Calculations on orthorhombic GeBrF (Pnma) with r2SCAN meta-GGA yield an E_f of -1.33 eV per atom.
With HSE06 hybrid DFT, we obtain for delta-AlO(OH) (Pmn21) (remark: without LO-TO splitting) a highest phonon wavenumber at q = 0 (without LO–TO splitting) of 2874 cm⁻¹. In the lab, AlO(OH) (boehmite, orthorhombic, Cmc21) shows a highest zone-centre phonon of 3290 cm⁻¹ (powder, 300 K, FTIR).
With r2SCAN+rVV10, we obtain for monoclinic SiO(SO4) (C2/c) a density of 3.33 g/cm^3, an energy relative to competing phases of 29 meV atom⁻¹ and a cohesive energy of 5.11 eV per atom.
With DFT-LDA, we obtain for triclinic Sc2ZrO5 (P-1) (remark: without LO-TO splitting) a highest phonon wavenumber at q = 0 (without LO–TO splitting) of 728 cm⁻¹.
Calculations on Ca2YN2 (P-3m1) with r2SCAN meta-GGA yield an E_f of -1.31 eV per atom.
Calculations on orthorhombic Mo2CoGa2B2 (Cmmm) with r2SCAN meta-GGA yield an E_f of -0.27 eV per atom.
With r2SCAN meta-GGA, we obtain for cubic HfCuSn (F-43m) an E_f of -0.21 eV per atom.
Calculations on tetragonal Sr2YbTl2H2 (I4/mmm) with DFT (PBEsol) yield an electron-phonon resistivity at room temperature along the direction of highest conductivity of 18.60 μΩ-cm, a resistivity anisotropy ρ_max/ρ_min of 4.30, a phonon-limited electrical resistivity at 77 K from the Ziman formula of 5.83 μΩ-cm and a phonon-limited temperature coefficient of resistivity α (300 K) of 0.34 % per K.